ordered Hf₀.₂₅Zr₀.₇₅C (#123)
functional: PET-MAD-S 1.6 (machine-learned potential)
atomic volume: 13.0 A^3/atom

MgCo₆Ge₆ (#191)
functional: DFT (PBE)
atomic volume: 13.2 A^3/atom
lab value: volume = 13.27 Å³/atom (diffraction)

Na₂SnV₃O₈ (#9)
functional: PBE+U
atomic volume: 12.1 A^3/atom

In₅GaSbAs₅ (#156)
functional: DFT (PBEsol)
atomic volume: 28.3 A^3/atom

CsLiCoF₄ (#123)
functional: PET-OMat-S (machine-learned potential)
remark: not the ground state
atomic volume: 17.2 A^3/atom

cubic SrNbO₃
functional: DFT (r2SCAN)
atomic volume: 13.2 A^3/atom
lab value: SrNbO3 (Pnma): volume = 13.07 Å³/atom (diffraction)

ordered Sn₀.₁Ge₀.₈Si₀.₁ (#8)
functional: PBEsol+D3(BJ)
atomic volume: 23.2 A^3/atom

Sr2ZrTiO6 (P4/mmm)
functional: DFT (PBEsol)
atomic volume: 13.0 A^3/atom

SrGa2In2 (Imm2), -2.4% biaxial strain in the (010) plane
functional: SevenNet-l3i5 (machine-learned potential)
atomic volume: 25.5 A^3/atom

Co₃NiSi₈ (#12), biaxial ε∥ = -0.5%, (001) plane
functional: DFT (PBE)
atomic volume: 12.8 A^3/atom

TiTa₂Co₉ (#123)
functional: LAK
atomic volume: 12.0 A^3/atom

LuGa₂AlO₆ (#146), R3-ordered, unlike-pair fraction 54%
functional: SevenNet-l3i5 (machine-learned potential)
atomic volume: 10.5 A^3/atom

Sc₂GaN₃ (#164)
functional: DFT (PBEsol)
atomic volume: 10.6 A^3/atom

ordered NiP₀.₅As₀.₅ (#12), at a pressure of 8 GPa
functional: MACE-MPA-0 (machine-learned potential)
atomic volume: 12.8 A^3/atom

Hf₂Sn₂PI (#99)
functional: DFT (PBEsol)
atomic volume: 22.1 A^3/atom

ordered Si₀.₆₂₅Ge₀.₃₇₅ (#215), -1.5% uniaxial deformation along [110]
functional: Tersoff (force field)
atomic volume: 20.8 A^3/atom

Si7C6Ge (R3m), at 8 GPa
functional: DFT (LDA)
atomic volume: 10.8 A^3/atom

LaSc (#123), biaxial ε∥ = +1%, (001) plane
functional: optB88-vdW
atomic volume: 30.7 A^3/atom

AlNbO₄ (#65), +2% uniaxial deformation along [001]
functional: DFT (r2SCAN)
atomic volume: 10.5 A^3/atom

kesterite Cu₂ZnSnSe₄ (#82), -2.25% uniaxial deformation along [001]
functional: DFT (PBE)
atomic volume: 23.8 A^3/atom
lab value: unstrained Cu2ZnSnSe4 (I-42m): volume = 22.93 Å³/atom (diffraction)

AgCu (P4/mmm), +3% uniaxial strain along [001]
functional: DFT (r2SCAN)
atomic volume: 14.5 A^3/atom

Au₂Bi (#194), at a pressure of 1.5 GPa
functional: PBE+D3
atomic volume: 21.5 A^3/atom
lab value: Au2Bi (Fd-3m) at ambient pressure: volume = 20.87 Å³/atom (diffraction)

SiSn2GeO8 (Cmm2)
functional: LDA+U
atomic volume: 10.3 A^3/atom

ilmenite-type TiMnO₃
functional: MACE-MPA-0 (machine-learned potential)
remark: not the ground state
atomic volume: 11.4 A^3/atom
lab value: volume = 10.89 Å³/atom (diffraction)